Q: What does r2SCAN meta-GGA give for Rb2K2CdBi2 in R-3m?
A: The electron effective mass is 0.20 m_e.

Task: estimate the PET-MAD-S 1.6 (machine-learned potential) result for CaSeF6 in C2/m, no. 12.
Answer: lowest optical phonon at the zone centre (negative if imaginary) -36.09 cm⁻¹

Task: estimate the HSE06+D3 result for C28H24N2O4Se4 in P-1, no. 2.
Answer: calculated band gap 1.8 eV

Q: What does G0W0+BSE give for SnZrPb2O6 in P4/mmm, no. 123?
A: The median energy of the optical transitions is 5.631 eV.

Q: What does GGA-PBEsol give for Zr4N3 in Cmmm, no. 65?
A: The volume is 14 Å³/atom.

When NbKO3 (orthorhombic perovskite, Amm2) is measured, the formation enthalpy is -1336 kJ/mol (powder, 298 K, oxide melt solution calorimetry with thermochemical cycle).
Task: estimate the SevenNet-l3i5 (machine-learned potential) result for tetragonal NbKO3.
Answer: formation energy -2.4 eV/atom

Task: estimate the GGA-PBEsol result for Zn3Ni2Ba in Cmcm, no. 63.
Answer: volume 17 Å³/atom

Q: What does r2SCAN meta-GGA give for Sc4Ga3BN8 in P3m1, no. 156?
A: The volume is 12 Å³/atom.

Q: What does SevenNet-0+D3(BJ) (machine-learned potential) give for As4SO7 in P-1, no. 2?
A: The shear modulus (Hill average) is 4.51 GPa, the Young's modulus (Hill average) is 11.81 GPa and the Poisson's ratio (Hill average) is 0.310.

Experiment gives InAgSe2 (I-42d) a volume of 27.00 Å³/atom (diffraction).
Q: What does GGA-PBEsol give for chalcopyrite InAgSe2?
A: The volume is 27 Å³/atom.

Q: What does r2SCAN meta-GGA give for PdPtCoY4 in P2/m, no. 10?
A: The formation energy is -0.6 eV/atom.

Task: estimate the HSE06 hybrid DFT result for Ge5SSe2Te2 in R-3m, no. 166.
Answer: calculated smallest direct gap 0.432 eV